spinel In2MgO4 by DFT-LDA → bulk modulus 152 GPa
B2CoFe3 [Fmm2, orthorhombic] by MACE-MPA-0 (machine-learned potential) → volume per atom 8.9 Å³/atom
CaMo2O8Pb [I-4, tetragonal], Nb atom occupying a Mo lattice site (site 1 of 2), 1 in 4 by optB88-vdW (remark: doubtful: it includes the strain energy of another functional's geometry) → substitutional energy -0.33 eV
Pt2Sn3 [P63/mmc, hexagonal], (0001) face, 13.0 Å film by r2SCAN meta-GGA → calculated band-gap energy 0.00 eV
2H-S2Sn [P-3m1, trigonal], 2D form, 2 layers by LDA (VWN) → harmonic mean of the directional hole effective masses 0.430 m_0
LaLuO6Y2 [P3m1, trigonal], neutral La-on-Y antisite defect (4-fold site), 30-atom cell, from the pure elements by DFT (PBEsol) → defect formation enthalpy ΔHf 0.56 eV
delafossite AgInO2 [R-3m], (11-20) surface, 4.9 Å film by LAK → conduction band minimum below the vacuum level 4.28 eV
PtSn4 [Ccce] by DFT (PBEsol) → lattice parameter a 6.426 angstrom, b lattice parameter 11.36 angstrom, unit cell dimension c 6.421 angstrom, ρ_calc 9.492 g/cm³, avg. NN distance rNN 2.787 angstrom, avg. distance from Pt to its 8 NNs 2.792 angstrom [measured: a = 6.419 Å (298 K, Bond X-ray diffractometry, on the paper's own axes)]
Na2Ga2Se3 [C2/m], S substituting for Se (site 1 of 2), 1 in 12 by DFT (PBE) → lattice parameter a 6.928 angstrom, b lattice parameter 12.03 angstrom, unit cell dimension c 8.703 angstrom, average nearest-neighbor distance at the 2-coordinate dopant site 2.385 angstrom, relative change in mean atomic volume -1.014 %
CoFe2Pd [P4/mmm, tetragonal] by EAM (force field) → GH 40.70 GPa, VRH Young's modulus 112.6 GPa, elastic modulus C11 224.3 GPa, elastic modulus C12 126.0 GPa, elastic modulus C13 158.6 GPa, elastic modulus C33 155.8 GPa
CCsN [Amm2, orthorhombic], (010) face, 8.6 Å film by r2SCAN+D4 → surface energy per unit area 0.19 J/m2
ordered Mg0.5Zn0.5O [P3m1, trigonal], (11-20) face, 6.5 Å film by r2SCAN+rVV10 (remark: doubtful: it includes the strain energy of another functional's geometry) → surface energy per unit area 1.50 J/m2